DFT results

Calculations on ZrO2 (space group P42/nmc) with PET-OMAD-S+D3(BJ) (machine-learned potential) yield a volume of 10.9 Å³ per atom. When it is measured, the volume is 11.13 Å³/atom (diffraction). With MACE-MPA-0 (machine-learned potential), we obtain for Bi$_2$RuFeO$_6$ (space group R3, #146) (under biaxial strain of +0.8% in the (0001) plane) a volume of 13.2 Å³ per atom. Calculations on ZrSe$_2$ (space group Pca2$_1$, #29) with GFN1-xTB (tight binding) yield a volume of 22.9 Å³ per atom. Calculations on ZnSn$_3$O$_4$ (space group P4mm, #99) (under 3 GPa pressure) with optB88-vdW yield a volume of 17.1 Å³ per atom.